hexagonal TiB2, -2.4% [1-100] uniaxial strain
functional: PBEsol
unit-cell edge length a: 2.965 Å
c: 3.202 Å
density ρ: 4.674 g/cm³
mean nearest-neighbour distance: 1.916 Å
shortest Ti nearest-neighbour distance: 2.333 Å
longest center-to-vertex distance in the Ti coordination polyhedron: 2.361 Å
measured: unstrained TiB2 (P6/mmm): density = 4.5 g/cm³ (pore-free); unstrained TiB2 (hexagonal, P6/mmm): a = 3.03, c = 3.22 Å

B2 GaRu [#221], at 6 gigapascals
functional: PBEsol
unit-cell edge length a: 2.965 Å
density ρ: 10.88 g/cm³
mean nearest-neighbour distance: 2.567 Å
shortest Ru nearest-neighbour distance: 2.567 Å
longest center-to-vertex distance in the Ru coordination polyhedron: 2.567 Å
volume change: -2.471 %
measured: GaRu (Pm-3m) at ambient pressure: a = 3.01 Å (diffraction)

B1 CaS
functional: PBEsol
unit-cell edge length a: 5.641 Å
density ρ: 2.670 g/cm³
mean nearest-neighbour distance: 2.820 Å
shortest Ca nearest-neighbour distance: 2.820 Å
longest center-to-vertex distance in the Ca coordination polyhedron: 2.820 Å
measured: a = 5.697 Å, density = 2.58 g/cm³ (oldhamite, cubic)

zinc-blende ZnSe [F-43m], +1% biaxial strain in the (111) plane
functional: PBEsol
unit-cell edge length a: 5.655 Å
density ρ: 5.302 g/cm³
mean nearest-neighbour distance: 2.441 Å
shortest Zn nearest-neighbour distance: 2.441 Å
longest center-to-vertex distance in the Zn coordination polyhedron: 2.452 Å
strain perpendicular to the (111) plane: -0.659 %
measured: unstrained ZnSe (F-43m): density = 5.27 g/cm³ (300 K); unstrained ZnSe (cF8, F-43m): a = 5.66 Å

cubic CeO2
functional: PBEsol
unit-cell edge length a: 5.398 Å
density ρ: 7.269 g/cm³
mean nearest-neighbour distance: 2.337 Å
shortest O nearest-neighbour distance: 2.337 Å
longest center-to-vertex distance in the O coordination polyhedron: 2.337 Å
measured: a = 5.41 Å (fluorite, X-ray diffraction), density = 7132 kg/m³ (296 K)

HfWVC3 [P3m1]
functional: PBEsol
unit-cell edge length a: 3.093 Å
c: 7.490 Å
density ρ: 12.02 g/cm³
mean nearest-neighbour distance: 2.152 Å

rhombohedral ZnBeSeTe [#160]
functional: PBEsol
unit-cell edge length a: 3.975 Å
c: 19.41 Å
density ρ: 5.268 g/cm³
mean nearest-neighbour distance: 2.323 Å
shortest Se nearest-neighbour distance: 2.209 Å
longest center-to-vertex distance in the Se coordination polyhedron: 2.442 Å

gamma-MoC
functional: PBEsol
unit-cell edge length a: 2.891 Å
c: 2.806 Å
density ρ: 8.827 g/cm³
mean nearest-neighbour distance: 2.180 Å
shortest C nearest-neighbour distance: 2.180 Å
longest center-to-vertex distance in the C coordination polyhedron: 2.180 Å
measured: a = 2.898, c = 2.809 Å (γ, hexagonal, possibly oxygen-stabilised), density = 8.65 g/cm³ (γ, hexagonal)

fluorite-type In2Au, +1% (111) biaxial strain
functional: PBEsol
unit-cell edge length a: 6.565 Å
density ρ: 10.02 g/cm³
mean nearest-neighbour distance: 2.824 Å
shortest In nearest-neighbour distance: 2.824 Å
longest center-to-vertex distance in the In coordination polyhedron: 2.849 Å
strain perpendicular to the (111) plane: -1.044 %
measured: unstrained In2Au (Fm-3m): density = 10.3 g/cm³; unstrained In2Au (fluorite, Fm-3m): a = 6.52 Å (298 K)

alpha-Ta2C [#164], +1% [0001] uniaxial strain
functional: PBEsol
unit-cell edge length a: 3.089 Å
c: 4.970 Å
density ρ: 15.12 g/cm³
mean nearest-neighbour distance: 2.180 Å
shortest Ta nearest-neighbour distance: 2.180 Å
longest center-to-vertex distance in the Ta coordination polyhedron: 2.180 Å
measured: unstrained Ta2C (Mo2C type, P-3m1): density = 15.05 g/cm³ (x-ray); unstrained Ta2C (P-3m1): a = 3.097, c = 4.94 Å

trigonal ZrSiC2 [#156], -4.5% (0001) biaxial strain
functional: r2SCAN
unit-cell edge length a: 3.226 Å
c: 5.623 Å
density ρ: 4.696 g/cm³
mean nearest-neighbour distance: 1.938 Å
shortest Si nearest-neighbour distance: 1.866 Å
longest center-to-vertex distance in the Si coordination polyhedron: 1.940 Å

NaSbF6 [Fm-3m], +1.5% uniaxial strain along [111]
functional: r2SCAN
unit-cell edge length a: 8.279 Å
density ρ: 3.029 g/cm³
mean nearest-neighbour distance: 1.937 Å
measured: unstrained NaSbF6 (Fm-3m): a = 8.203 Å

tetragonal ordered Ge0.5Si0.5C [#115]
functional: PBEsol
unit-cell edge length a: 3.155 Å
c: 4.452 Å
density ρ: 4.674 g/cm³
mean nearest-neighbour distance: 1.914 Å

rhombohedral KLaS2 (potassium lanthanum sulfide) [#166], at 3 gigapascals
functional: PBEsol
unit-cell edge length a: 4.173 Å
c: 21.01 Å
density ρ: 3.806 g/cm³
mean nearest-neighbour distance: 2.915 Å
shortest K nearest-neighbour distance: 3.125 Å
longest center-to-vertex distance in the K coordination polyhedron: 3.125 Å
measured: KLaS2 (R-3m) at ambient pressure: a = 4.265 Å (X-ray diffraction)

2H delafossite GaCuO2
functional: PBEsol
unit-cell edge length a: 2.967 Å
c: 11.42 Å
density ρ: 6.306 g/cm³
mean nearest-neighbour distance: 1.879 Å
measured: GaCuO2 (R-3m): density = 6.034 g/cm³ (X-ray)

hcp Ti
functional: PBEsol
unit-cell edge length a: 2.901 Å
c: 4.590 Å
density ρ: 4.752 g/cm³
mean nearest-neighbour distance: 2.841 Å
shortest Ti nearest-neighbour distance: 2.841 Å
longest center-to-vertex distance in the Ti coordination polyhedron: 2.901 Å
measured: a = 2.95, c = 4.71 Å (hcp), density = 4.5 g/cm³ (298 K)

antifluorite Na2S [#225], at 1.5 gigapascals
functional: PBEsol
unit-cell edge length a: 6.411 Å
density ρ: 1.968 g/cm³
mean nearest-neighbour distance: 2.776 Å
shortest S nearest-neighbour distance: 2.776 Å
longest center-to-vertex distance in the S coordination polyhedron: 2.776 Å
volume change: -4.481 %
measured: Na2S (Fm-3m) at ambient pressure: density = 1.9 g/cm³; Na2S (fluorite, Fm-3m) at ambient pressure: a = 6.53 Å (X-ray diffraction)

B3 BeSe, at 12 gigapascals
functional: PBEsol
unit-cell edge length a: 4.940 Å
density ρ: 4.847 g/cm³
mean nearest-neighbour distance: 2.139 Å
shortest Be nearest-neighbour distance: 2.139 Å
longest center-to-vertex distance in the Be coordination polyhedron: 2.139 Å
volume change: -11.25 %
measured: BeSe (sphalerite, F-43m) at ambient pressure: a = 5.139 Å (298 K), density = 4.315 g/cm³

trigonal Li2ZrN2 (lithium zirconium nitride) [#164], -0.8% (0001) biaxial strain
functional: PBEsol
unit-cell edge length a: 3.233 Å
c: 5.444 Å
density ρ: 4.486 g/cm³
mean nearest-neighbour distance: 2.091 Å
shortest N nearest-neighbour distance: 2.058 Å
longest center-to-vertex distance in the N coordination polyhedron: 2.227 Å
measured: unstrained Li2ZrN2 (P-3m1): a = 3.285, c = 5.461 Å (powder diffraction)

wurtzite GeC [#186], at 3 gigapascals
functional: PBEsol
unit-cell edge length a: 3.212 Å
c: 5.285 Å
density ρ: 5.953 g/cm³
mean nearest-neighbour distance: 1.969 Å
shortest C nearest-neighbour distance: 1.969 Å
longest center-to-vertex distance in the C coordination polyhedron: 1.980 Å

trigonal MgBe2N2 (magnesium beryllium nitride) [#164]
functional: PBEsol
unit-cell edge length a: 2.940 Å
c: 5.066 Å
density ρ: 3.081 g/cm³
mean nearest-neighbour distance: 1.851 Å
shortest Mg nearest-neighbour distance: 2.203 Å
longest center-to-vertex distance in the Mg coordination polyhedron: 2.203 Å
measured: a = 2.955, c = 5.088 Å (diffraction)

hexagonal Ti2Ga intermetallic [#194], -1.5% (0001) biaxial strain
functional: PBEsol
unit-cell edge length a: 4.408 Å
c: 5.433 Å
density ρ: 6.011 g/cm³
mean nearest-neighbour distance: 2.602 Å
shortest Ti nearest-neighbour distance: 2.545 Å
longest center-to-vertex distance in the Ti coordination polyhedron: 2.885 Å
measured: unstrained Ti2Ga (B8_2, P63/mmc): a = 4.51, c = 5.5 Å

B2 IrAl [Pm-3m]
functional: PBEsol
unit-cell edge length a: 2.989 Å
density ρ: 13.63 g/cm³
mean nearest-neighbour distance: 2.589 Å
shortest Al nearest-neighbour distance: 2.589 Å
longest center-to-vertex distance in the Al coordination polyhedron: 2.589 Å
measured: a = 2.988 Å (polycrystal, X-ray diffraction), density = 13.709 g/cm³ (X-ray)

anatase TiO2 [I41/amd], +1.5% biaxial strain in the (110) plane
functional: PBEsol
unit-cell edge length a: 3.771 Å
c: 9.707 Å
density ρ: 3.845 g/cm³
mean nearest-neighbour distance: 1.934 Å
shortest O nearest-neighbour distance: 1.934 Å
longest center-to-vertex distance in the O coordination polyhedron: 1.996 Å
measured: unstrained TiO2 (anatase, I41/amd): a = 3.782, c = 9.502 Å (single crystal, diffraction), density = 3.9 g/cm³ (theoretical density)